compound  space group  case  theory  remark  result  experimental value
Cu2AuPd  R3m  -  HISS  -  calculated band gap 0.00 eV  -
VTa  Pm-3m  superlattice with a 1 + 1 repeat  WC  -  density of states within about 0.4 eV of the Fermi level 1.623 states/eV per atom; Drude plasma energy (mean over directions) 8.215 eV; resistivity times mean free path, ρλ (mean over directions) 3.840 10⁻¹⁶ Ω m²  -
GaBa2O3Cl  P4/nmm  -  DFT (PBEsol)  -  volume 17.3 Å³/atom  -
MgSc3O  Pm-3m  -  DFT (PBEsol)  -  resistivity at 300 K 24.1 μΩ cm  -
L21 AlFe2Ta  -  (110) in-plane biaxial strain of +1.6%  HSE12s  -  calculated band gap 1.61 eV  -
NiIr2La2  Immm  (001) in-plane biaxial strain of +3%  hybrid DFT (HSE06)  -  calculated band gap 0.00 eV  -
SrPdP  P63/mmc  -  DFT (PBEsol)  -  lowest optical phonon at the zone centre (negative if imaginary) 74.47 cm⁻¹  -
chalcopyrite GaAgTe2  -  -  optB88-vdW  doubtful: the pseudopotential, basis or grid may have caused an error; without LO-TO splitting  highest zone-center phonon 228 cm-1  -
TiAuAl  F-43m  -  DFT (r2SCAN)  -  hole mass (harmonic mean over directions) 1.625 m_e  -
gamma-AlTi  P4/mmm  under uniaxial strain of -1% in the [001] direction  hybrid DFT (HSE06)  -  volume 15.9 Å³/atom  -
ErAgTe2  R-3m  -  DFT (PBEsol)  -  density 8.024 g/cm³; mean distance to the nearest neighbour 3.000 Å; lattice constant c 19.96 Å; mean distance from the Ag site to its 6 nearest neighbours 2.980 Å  ErAgTe2 (trigonal, CuScS2 type, P3m1): density 7.8 g/cm³ (single crystal, X-ray)
SnCo2Ti  Fm-3m  lattice fixed to that of HfCo2Sn  PBEsol+SOC  -  magnetic moment 0.50 μB/atom  unstrained SnCo2Ti (Fm-3m): saturation moment per atom 0.49 μB
CdNaKS2  P2/c  -  DFT (PBEsol)  doubtful  hole mass (harmonic mean over directions) 2.493 m_e  -
RuN2  Pnnm  +3% uniaxial strain along [001]  DFT (r2SCAN)  -  energy relative to the unstrained cell 9.053 meV/atom; uniaxial stress, positive in tension 10.55 GPa  -
ordered Sn0.2Si0.4Ge0.4  Cm  -  PET-OMAD-S (machine-learned potential)  -  formation energy 0.06 eV/atom  -
La3In2Si  P-3m1  -  optB88-vdW  -  density of states within about 0.2 eV of the Fermi level 0.551 states/eV per atom  -
Au2GeO3  Cc  -  DFT (r2SCAN)  -  electron effective mass 0.58 m_e  -
MoNb2O8  Cmm2  -  DFT (r2SCAN)  without LO-TO splitting  highest zone-center phonon 951 cm-1  -
AgZnPtSb  F-43m  -  DFT (PBEsol)  -  lowest optical phonon at the zone centre (negative if imaginary) 37.02 cm⁻¹  -
Hg2Cd4S3Te2Se  Cm  -  Stillinger-Weber (force field)  -  bulk modulus 54 GPa  -
NbTaV  P3m1  -  DFT (PBEsol)  -  density of states within about 0.2 eV of the Fermi level 1.533 states/eV per atom; mean Fermi velocity 3.015 10⁵ m/s; shear modulus (Hill average) 45.96 GPa; Young's modulus (Hill average) 127.6 GPa; elastic constant C11 243.4 GPa; elastic constant C12 166.4 GPa  -
SnFeMn2  F-43m  -  PET-OMat-S (machine-learned potential)  -  bulk modulus 114 GPa  -
SnPb5Te6  C2/m  (100) in-plane biaxial strain of +0.75%  r²SCAN+rVV10  -  volume 34.0 Å³/atom  -
ZnRuBaGe2  I-4m2  -  DFT (r2SCAN)  -  resistivity at 300 K 40.1 μΩ cm  -
HfTe2Se  P2_1/m  -  BEEF-vdW  -  formation energy -0.71 eV/atom  -
Bi2S2BrI  Pmm2  -  HSE06+D3  -  calculated smallest direct gap 2.215 eV  -
V2Ru2CoPt3  Fmmm  -  DFT (PBEsol)  -  bulk modulus 296 GPa  -
Li3Te2  P4mm  -  hybrid DFT (HSE06)  -  lowest optical phonon at the zone centre (negative if imaginary) 60.45 cm⁻¹  -
BiIrTi  F-43m  -  vdW-DF3-opt2  -  volume 20.5 Å³/atom  -
Rb2CsBr3  P-3m1  -  N12  -  elastic Debye temperature 125.0 K  -
SiC2As4  Pn-3m  -  r²SCAN+SOC  -  formation energy 1.72 eV/atom  -
ScInAl2N4  R-3m  at 7.5 GPa  DFT (r2SCAN)  without LO-TO splitting  highest zone-center phonon 769 cm-1  -